When Rb3Au3Bi2 in #166 is calculated with r²SCAN+rVV10, the mass density is 7.95 g/cm3, the energy relative to the most stable decomposition products is -18 meV/atom and the E_coh is 2.79 eV/atom.
We ran band alignment in G0W0 (on r²SCAN's bands) on the (312) face of CdAl4Sb4S in #82 and found that its IP (G0W0) is 5.79 eV and its G0W0 electron affinity of the most stable surface is 3.96 eV.
When BaGa2GeS6 (BGGS) in #1 is calculated with HSE06+D3, the calculated E_g^dir is 3.80 eV, the bandgap calculated with spin–orbit coupling (SOC) is 3.67 eV, the mass density is 4.04 g/cm3 and the energy relative to the most stable decomposition products is -22 meV/atom. Experimentally, BaGa2GeS6 (R3) has a band gap of 3.37 eV. Experimentally, BaGa2GeS6 (trigonal, R3) has a density of 3.902 g/cm³ (X-ray density).
We ran the study of a defect (r²SCAN, against HSE06's band edges) on As on S's site in Cu2CdGeTeS3 in Cm and found that its defect formation energy for a midgap Fermi level, minimized over the allowed atomic chemical potentials is 0.89 eV and its formation energy of the defect on its preferred site (Fermi level at midgap, most favourable chemical potentials) is 0.89 eV.
When Mg4Sb2Te in I-42d is calculated with HSE06, the calculated E_g^dir is 0.48 eV and the bandgap calculated with spin–orbit coupling (SOC) is 0.36 eV.
When Pd2Cu5 in C2/c is calculated with r²SCAN+rVV10, the K_0 is 177 GPa.
When Zr2Au3 in P4/nmm is calculated with r2SCAN, the mass density is 13.36 g/cm3, the energy relative to the most stable decomposition products is 20 meV/atom, the E_coh is 4.96 eV/atom and the electronic density of states at the Fermi level N(E_F) is 0.41 per eV per atom.
We ran r²SCAN+rVV10 on Te2SeO7 in #31 and found that its exfoliation energy per unit area is 42.4 meV/Å² and its exfoliation energy E_exf (dispersion term omitted) is 26.78 meV/Å².
We ran r2SCAN on the (001) face of Ag5Al4 in #63 and found that its surface energy γ is 0.7 J m⁻².
When the (20-3) face of Nd8YCr7O24 in #2 is calculated with r²SCAN+U, the surface energy γ is 1.5 J m⁻².
When the (331) face of full-Heusler Co2HfGa is calculated with r2SCAN, the E_vac − E_F is 3.9 eV.
We ran r2SCAN on Sc2Rh3Zn in P-3m1 and found that its net magnetic moment μ is 0.0 Bohr magnetons per atom.
When Cu3TaTe3S in #160 is calculated with derived from HSE06, and from the study of doping limits (r²SCAN+rVV10, against HSE06's band edges), the energy difference between the n-type and p-type doping limits is 1.51 eV.
When NaInS2 in R-3m is calculated with HSE06+D3, the calculated E_gap is 2.9 eV. As measured, NaInS2 (R-3m) has a band gap of 2.3 eV.
When YNiGe2 in #63 is calculated with r2SCAN, the K_0 is 110 GPa.
We ran r2SCAN on BiMg2O2(PO4) in #63 and found that its elongation of the equilibrium crystal habit is 1.21, its degree of flatness of the equilibrium particle shape is 1.03, its area fraction of the dominant facet family in the Wulff shape is 61 %, its ⟨γ⟩_Wulff is 0.90 J m⁻², its formation energy of a 5 nm nanoparticle is -2.413 eV/atom and its Wulff crystal sphericity is 0.91.
When Tl4Nb4O13 in R3m is calculated with r²SCAN+rVV10, the mass density is 7.79 g/cm3, the E_coh is 5.75 eV/atom and the electronic density of states at the Fermi level N(E_F) is 0.036 per eV per atom.
When ZnCN2 in R-3m is calculated with r2SCAN, the formation energy is -0.1 eV/atom.
We ran r2SCAN on CeNi2As2 in P4/nmm and found that its max. atomic moment is 0.87 μ_B, its magnetization is 0.00 T, its Fermi-level spin polarization magnitude is 0.00 % and its E(lowest non-FM order) − E(FM) is -5 meV per magnetic atom.
We ran r2SCAN on the (100) face of GeMoO4 in #109 and found that its surface energy γ is 1.1 J m⁻².
We ran r2SCAN on CoNbO4 in #109 and found that its net magnetic moment μ is 0.0 Bohr magnetons per atom.
When the (112) face of TiTa4W3 in #47 is calculated with r2SCAN, the surface energy γ is 2.8 J m⁻².
When Ca3TlN in Pm-3m is calculated with r²SCANh, the average volume per atom is 24 A^3/atom.
We ran r2SCAN on GaNb3O9 in #15 and found that its average volume per atom is 16 A^3/atom.
When VN (vanadium nitride) in #139 is calculated with r²SCANh, the calculated E_g^dir is 0.93 eV, the mass density is 5.91 g/cm3 and the energy relative to the most stable decomposition products is 33 meV/atom. Experimentally, VN (B1 rock-salt, Fm-3m) has a density of 6.102 g/cm³ (calculated from X-ray lattice constant).
We ran r²SCAN+rVV10 on the (102) surface of BiSb3Se6 in P21/m and found that its surface energy γ is 0.3 J m⁻².
When the (011) face of Ti3RhN in #63 is calculated with r2SCAN, the surface energy γ is 2.2 J m⁻².
When Mg2InTaO6 in R3 (ion: Cu, by: interstitial, directions: 1) is calculated with a learned potential (on structures that it relaxed and DFT didn't), the MLIP migration barrier of interstitial Cu along the lowest-energy path is 0.84 eV.
When SrBiO3 in #14 is calculated with r²SCAN+rVV10, the K_0 is 125 GPa.
We ran r²SCAN+rVV10 on Cu2HgSnTeSe3 in #8 and found that its formation energy is -0.3 eV/atom.
When the (110) face of chalcopyrite cadmium silicon arsenide is calculated with r²SCAN+rVV10, the χ (semilocal DFT) is 4.20 eV and the semilocal IP is 5.17 eV. Experimentally, CdSiAs2 (chalcopyrite, I-42d) has an electron affinity of 3.85 eV.
When the (001) face of Ba8Sr7CdTi16O48 in #107 is calculated with r2SCAN, the surface energy γ is 1.1 J m⁻².